rVV10 predicts that MoZrTe4 [P21/m] has an energy of formation of -0.45 eV/atom. rev-vdW-DF2 gives a sheet of BN [P-6m2] (3 layers) an ionization energy of 5.95 eV. PBE predicts that Nb2TaK3O9 [P4mm] has a lattice constant a of 4.006 Å and a lattice constant c of 12.41 Å. PET-OMat-S (machine-learned potential) predicts that the (110) surface of rock-salt TiC [Fm-3m] (15.3 Å film) has a surface energy of 3.35 J/m2. In the lab, TiC (Fm-3m) shows a mean surface energy of 1.19 J/m² (polycrystal). PBEsol predicts that AsSbSeTe2 [Imm2] has an energy of formation of 0.04 eV/atom. HSE06 predicts that the (010) surface of SiGe [Amm2] (13.9 Å film, hydrogen-capped) has a calculated smallest direct gap of 1.511 eV. MACE-MPA-0 (machine-learned potential) gives a neutral N monovacancy (VN) (site 2 of 4) in Sc4GaYN6 [P2/m] (24-atom cell, from the pure elements) a defect formation energy of 3.53 eV. r2SCAN gives a neutral S vacancy (next to 1 Mo and 2 Re) in a sheet of NbMoReS6 (27-atom cell) an ionization energy of 5.75 eV. PBEsol gives rock-salt ZnO [Fm-3m] a volume of 9.8 Å³/atom. In the lab, ZnO (P63mc) shows a volume of 11.90 Å³/atom (293 K, diffraction). PBE gives a (010) slab of Ti7Hf2 [Amm2] (6.8 Å film) a calculated band gap of 0.00 eV. PBE gives S-site Te (TeS) in WS2 [P63/mmc] (1 in 16) (remark: doubtful: it includes the strain energy of another functional's geometry) a substitution energy of 1.31 eV. PBE predicts that Sb substituting for Se (site 6 of 7) in a sheet of Pt4Se7Te (14.3% Sb) (remark: doubtful) has a work function of 5.32 eV. PBE gives NiPdGeSi [Pmm2] (remark: doubtful: it includes the strain energy of another functional's geometry) an energy of formation of -0.28 eV/atom. PBE gives N-site C (CN) (next to 1 Al and 3 Ga) in ordered Ga0.5Al0.5N [Pmn21] (1 in 16) (remark: doubtful: the moment doesn't fit the electron count, so bands are partly filled on this k-mesh) a net spin moment of the cell of 0.883 μB and a largest spin moment on one atom of 0.130 μB. PBE gives Zn-site In (InZn) in ordered Mg0.5Zn0.5O [P4/mmm] (under +3% of biaxial strain in the (001) plane, 1 in 8) a substitution energy of 1.44 eV. LDA predicts that a neutral Pb vacancy in PbSnS2 [P-1] (32-atom cell, from the pure elements) (remark: doubtful: it includes the strain energy of another functional's geometry) has a defect formation energy of 1.56 eV.